Q: What does GGA-PBE give for the (11-20) surface of Si2CGe (R3m) (8.4 Å film) (remark: doubtful: it includes the strain energy of another functional's geometry)?
A: The surface energy σ is 0.35 J m-2.

Q: What does HSE06@PBE give for a sheet of Sb4SSeTe4 (Pm) (1 layer) (remark: doubtful)?
A: The ionization energy is 5.66 eV.

Task: estimate the GGA-PBE result for the (11-20) 2H-zinc(II) sulfide surface (film thickness 5.8 Å).
Answer: surface energy σ 0.39 J m-2

Q: What does GGA-PBE give for the (001) tetragonal tungsten disilicide surface (No. 139) (film thickness 3.9 Å)?
A: The DOS within ~0.2 eV of E_F is 1.094 states/eV per atom.

Q: What does PET-OMAD-S (machine-learned potential) give for TaNbN (No. 156)?
A: The Voigt–Reuss–Hill shear modulus is 88.68 GPa, the E_VRH is 237.4 GPa, the C11 is 381.6 GPa, the C12 is 150.1 GPa, the C13 is 188.8 GPa and the C33 is 395.7 GPa.

Task: estimate the GGA-PBEsol result for the neutral V_O defect (next to 1 Ge and 2 Sn) in Sn2GeSiO8 (No. 10) (48-atom supercell, referenced to the pure elements).
Answer: defect formation enthalpy ΔH_f 3.60 eV

Task: estimate the rev-vdW-DF2 result for PdBr2 (R-3m).
Answer: DOS within ~0.2 eV of E_F 1.634 states/eV per atom and mean Fermi velocity ⟨v_F⟩ 2.333 10⁵ m/s

Task: estimate the GGA-PBE result for Cs3SnPb2Br9 (No. 164) (remark: doubtful: the cell and its end members may not have kept one structure).
Answer: formation energy referenced to the Pm-3m phases of CsPbBr3 and CsSnBr3 0.683 meV per atom

Task: estimate the revTPSS result for the neutral S_Pt defect in SnPtS3Se (No. 46) (24 atoms per supercell).
Answer: computed widest band gap in the vicinity of the Fermi level 0.632 eV and computed HOMO-LUMO gap 0.632 eV

Task: estimate the GGA-PBEsol result for the (111) γ′-TiNi3 surface (film thickness 6.2 Å).
Answer: work function φ 4.93 eV

Q: What does GGA-PBEsol give for the Ti_Hf defect (15-fold site) in Hf3Co2Si3 (No. 63) (16.7% Ti substitution)?
A: The DOS within ~0.4 eV of E_F is 0.745 states/eV per atom.

Q: What does PBE+D4 give for the (10-10) surface of wurtzite ZnO (P63mc) (5.6 Å film)?
A: The ionization energy is 5.88 eV.
As measured, it has an ionisation energy of 7.82 eV ((10-10) face).

Task: estimate the r²SCAN result for a (11-20)-oriented film of ordered InP0.5Sb0.5 (approximately 8 Å thick, indexed in the ordered unit cell, with As on the outermost P sites).
Answer: work function φ 4.64 eV

Task: estimate the PW91 result for the Hg_In defect in PdIn (No. 123) (25% Hg doping, +1% biaxial strain in the (001) plane).
Answer: DOS within ~0.4 eV of E_F 0.416 states/eV per atom

Q: What does PET-OMAD-S (machine-learned potential) give for TaNbC (No. 156)?
A: The Voigt–Reuss–Hill shear modulus is 89.10 GPa, the E_VRH is 234.2 GPa, the C11 is 384.8 GPa, the C12 is 109.5 GPa, the C13 is 132.0 GPa and the C33 is 372.8 GPa.

Task: estimate the PET-OMat-S (machine-learned potential) result for Pt3NiSi4 (Cm).
Answer: bulk elastic modulus 170 GPa